GeS [P21/m] was studied in r²SCAN+rVV10, where its Hill-averaged shear modulus G_H equals 23.80 GPa and its Hill-averaged Young's modulus equals 55.68 GPa.
ZrIn6 [Fm-3m] was studied in DFT (r2SCAN), where its N(E) within ~0.2 eV of E_F equals 0.497 states/eV per atom.
BaLa2FeO6 [R-3] was studied in MACE-MPA-0 (machine-learned potential), where its B_0 equals 58 GPa.
Ti2V3Cu [R-3m] was studied in HSEsol, where its B_0 equals 178 GPa.
Within DFT (r2SCAN), HfTa3V4 [Cmmm] (on the lattice of HfTa3Nb4) is found to have a ⟨d_NN⟩ of 2.792 Å and an average distance from the V site to its 14 nearest neighbors of 3.081 Å.
Within rVV10, TiTa2WS8 [P2/m] (remark: without LO-TO splitting) is found to have a highest Γ-point phonon frequency of 385 cm^-1.
MnNF [Pmn21] (at 4 GPa) was studied in MACE-MPA-0 (machine-learned potential), where its V/N equals 11.3 A^3/atom.
Measurements on unstrained Fe0.5Ni0.5 (alloy, Fm-3m) find a saturation moment per atom of 1.65 μB (magnetisation). Within HSE12s, tetrataenite (NiFe) (+6.75% shear strain between [001] and [110]) is found to have a magnetic moment of 2.00 Bohr magnetons per atom.
Within OFR2, InSb2Se4 [C2/m] (C2/m order with 40% unlike pairs) is found to have a N(E) within ~0.4 eV of E_F of 0.368 states/eV per atom.
Within PBEsol+SOC, YMn3Ni2 [P6/mmm] (remark: not the ground state) is found to have a calculated band gap of 0.00 eV.
MgBeMn2Te4 [Cm] (+4.5% uniaxial strain along [010]) was studied in DFT (r2SCAN), where its m_e* equals 1.94 m_0.
Within DFT (LDA), AgPdSn [F-43m] is found to have a V/N of 19.7 A^3/atom.
Ni2Ge [P4/nmm] (+2% biaxial strain in the (001) plane) was studied in DFT (r2SCAN), where its unit-cell edge length a equals 3.559 Å, its c lattice constant equals 5.865 Å, its density ρ equals 8.492 g/cc, its ⟨d_NN⟩ equals 2.318 Å, its smallest first-neighbour distance of nickel equals 2.294 Å and its maximum first-shell Ni–neighbour separation r_max equals 2.687 Å.
When InN (P63mc) is measured, a = 3.545, c = 5.703 Å (wurtzite, 298 K) and the density is 6.88 g/cm³ (hexagonal, 298 K). Within DFT (r2SCAN), InN is found to have a unit-cell edge length a of 3.548 Å, a c lattice constant of 5.722 Å, a density ρ of 6.861 g/cc, a ⟨d_NN⟩ of 2.161 Å, a smallest first-neighbour distance of indium of 2.161 Å and a maximum first-shell In–neighbour separation r_max of 2.171 Å.
ZnSnAsP [I212121] (+1.2% uniaxial strain along [100]) was studied in GLLB-SC, where its m_h* (harmonic average over directions) equals 0.124 m_0.
Within MACE-MPA-0 (machine-learned potential), Ru2Ag2Co [R3m] is found to have a Hill-averaged shear modulus G_H of 62.25 GPa, a Hill-averaged Young's modulus of 164.2 GPa, a C11 of 319.1 GPa, a C12 of 117.9 GPa, a C13 of 78.62 GPa and a C33 of 212.2 GPa.